First-principles data

NaYS2 [R-3m, rhombohedral] by PET-OMAD-S (machine-learned potential) -> elastic stiffness constant C44 28.86 GPa, Poisson's ratio ν_H in the Hill approximation 0.224, longitudinal wave velocity of the polycrystalline aggregate 5.219 km s⁻¹, polycrystalline transverse sound velocity 3.114 km s⁻¹, θ_D^el 365.7 K
CaCN2 [R-3m], at 2 GPa by DFT-PBE -> m_h* (harmonic average over directions) 0.847 m0
Cs2TiCl6 [Fm-3m, cubic], +0.8% biaxial strain in the (001) plane by DFT-r2SCAN -> volumetric mass density 3.161 g/cm^3, avg. NN distance r_NN 2.645 Å, shortest Cl–neighbor distance in the first coordination shell 2.353 Å, maximum first-shell Cl–neighbour separation r_max 2.358 Å, strain along the (001) plane normal -0.787 %; vs measured: unstrained Cs2TiCl6 (Fm-3m): density 3.28 g/cm³ (298 K)
ZnSiN2 [P3m1, trigonal], at 4.5 GPa by DFT-PBEsol -> frequency of the lowest Γ-point optical mode (negative values denote imaginary frequencies) 160.0 cm^-1, κ_l,avg (300 K) 70.96 W/m-K, κ_ph(300 K) perpendicular to the c axis 78.69 W/m-K, lattice thermal conductivity κ_L along c at 300 K 55.49 W/m-K, isotopically pure lattice thermal conductivity κ_pure at 300 K, averaged over x, y and z 83.43 W/m-K
AlBNP [P3m1, trigonal] by GW (G0W0@PBE) -> calculated electronic band gap 2.10 eV
C15 LuRh2 [Fd-3m] by PET-OMAD-S (machine-learned potential) (remark: without LO-TO splitting) -> maximum zone-center phonon frequency (no LO-TO splitting) 286 cm^-1
B3 BeTe by DFT-PBEsol -> volume 22.1 A^3/atom
rhombohedral ScCuO2 by PBE+U -> volume 13.1 A^3/atom; vs measured: volume 12.75 Å³/atom (diffraction)
MgZn2O3 [I-4m2, tetragonal], +2% biaxial strain in the (100) plane by DFT-PBEsol -> c 13.79 Å, volumetric mass density 4.640 g/cm^3, avg. NN distance r_NN 1.985 Å, shortest Zn–neighbor distance in the first coordination shell 1.988 Å, maximum first-shell Zn–neighbour separation r_max 1.998 Å, strain along the (100) plane normal -1.736 %
TiW3Al2C2 [P3m1] by DFT-PBEsol -> intrinsic resistivity at 300 K 29.1 micro-ohm cm
InBN2 [P-4m2, tetragonal], -0.5% biaxial strain in the (110) plane by GW (G0W0@PBE) -> calculated electronic band gap 1.62 eV
Li2O [Fm-3m], -2% biaxial strain in the (001) plane by PET-OMAD-S (machine-learned potential) -> κ_l,avg (300 K) 24.03 W/m-K, κ_ph(300 K) perpendicular to the c axis 23.47 W/m-K, lattice thermal conductivity κ_L along c at 300 K 25.16 W/m-K, isotopically pure lattice thermal conductivity κ_pure at 300 K, averaged over x, y and z 24.92 W/m-K
KTaO3 [Pm-3m, cubic], +0.75% biaxial strain in the (001) plane by DFT-PBEsol -> volume 12.9 A^3/atom; vs measured: unstrained KTaO3 (Pm-3m): volume 12.69 Å³/atom (298 K, diffraction)
TaAs [Fdd2] by PET-OMAD-S (machine-learned potential) -> volume 17.1 A^3/atom
Au [Im-3m, cubic] by DFT-PBEsol (remark: doubtful) -> volume 17.0 A^3/atom; vs measured: Au (Fm-3m): volume 16.88 Å³/atom (293 K, diffraction)
Ba2NCl [R-3m] by SevenNet-l3i5 (machine-learned potential) -> formation energy per atom -1.37 eV atom⁻¹
HfNb2CN2 [P-3m1, trigonal] by DFT-PBEsol -> ρλ figure of merit for basal-plane transport 7.193 10⁻¹⁶ Ω m², ρ × λ parallel to the c axis 8.385 10⁻¹⁶ Ω m², Poisson's ratio ν_H in the Hill approximation 0.255, longitudinal wave velocity of the polycrystalline aggregate 7.231 km s⁻¹, polycrystalline transverse sound velocity 4.150 km s⁻¹, θ_D^el 616.7 K
InCuS2 [P3m1, trigonal] by DFT-PBEsol -> formation energy per atom -0.43 eV atom⁻¹; vs measured: InCuS2 (I-42d): formation enthalpy -222 kJ/mol (give or take 0.034, from 902 to 1,110 K, by Knudsen-cell mass spectrometry)
B2 ScRu [Pm-3m, cubic], +1% biaxial strain in the (001) plane, other dimensions held by PET-MAD-S 1.6 (machine-learned potential) (remark: without LO-TO splitting) -> maximum zone-center phonon frequency (no LO-TO splitting) 199 cm^-1
wurtzite CdTe [P63mc] by DFT-HSE06 -> calculated electronic band gap 1.59 eV; vs measured: CdTe (P63mc): band gap 1.47 eV (film, UV-Vis absorption)
fcc Pt, at 20 GPa by DFT-PBEsol -> volume 14.2 A^3/atom; vs measured: Pt (Fm-3m) at ambient pressure: volume 15.09 Å³/atom (diffraction)
YSc2GaN4 [Cmmm, orthorhombic] by PET-OMAD-S+D3(BJ) (machine-learned potential) -> G_VRH 121.6 GPa, Young's modulus (Voigt–Reuss–Hill average) 303.8 GPa, Poisson's ratio ν_H in the Hill approximation 0.249, longitudinal wave velocity of the polycrystalline aggregate 8.042 km s⁻¹, polycrystalline transverse sound velocity 4.651 km s⁻¹, θ_D^el 686.1 K
bct In by AM05 -> DOS within ~0.2 eV of E_F 0.449 states/eV per atom, average Fermi velocity 15.16 10⁵ m/s, free-carrier plasma energy averaged over all directions 10.76 eV, ab-plane unscreened plasma frequency 10.93 eV, intraband plasma frequency ω_p (E ∥ c) 10.39 eV, direction-averaged ρλ 6.921 10⁻¹⁶ Ω m²; vs measured: plasma energy 10.9 eV (unrestricted Drude plus two-Lorentz fit)
β-cristobalite SiO2 [I-42d, tetragonal] by DFT-PBEsol -> m_e* 0.55 m0; vs measured: SiO2 (amorphous): electron mass 0.5 m_e (film, tunnelling effective mass, thermally grown thin oxide, Fowler-Nordheim tunnelling)
hexagonal close-packed Y by DFT-r2SCAN -> volume 33.5 A^3/atom; vs measured: volume 33.79 Å³/atom (diffraction)
HfSiO4 [I41/amd] by HSEsol -> calculated electronic band gap 7.18 eV; vs measured: HfSiO4 (amorphous): band gap 6.0 eV
LiBO2 [I-42d], +0.75% biaxial strain in the (001) plane by DFT-PBE -> calculated minimum direct band gap 7.958 eV; vs measured: unstrained LiBO2 (P21/c): optical gap 7.56 eV (vacuum-UV transmission cutoff)
ZrWC2 [P-6m2, hexagonal] by DFT-PBEsol -> DOS within ~0.2 eV of E_F 0.172 states/eV per atom, average Fermi velocity 4.915 10⁵ m/s, G_VRH 162.8 GPa, Young's modulus (Voigt–Reuss–Hill average) 415.3 GPa, elastic stiffness constant C11 555.3 GPa, elastic stiffness constant C12 192.7 GPa
ordered AlP0.5Sb0.5 [P3m1, trigonal] by DFT-PBEsol (remark: doubtful: the gap is so narrow that the bands may be inverted) -> m_e* 0.16 m0
T2-MgAl2C2, -0.8% biaxial strain in the (11-20) plane by DFT-HSE06 -> calculated electronic band gap 2.50 eV
B2AsBi [P-4m2, tetragonal] by DFT-r2SCAN -> volume 16.9 A^3/atom
KNa2CuO2 [I4mm, tetragonal], at 4 GPa by DFT (LDA) (remark: doubtful) -> m_h* (harmonic average over directions) 2.266 m0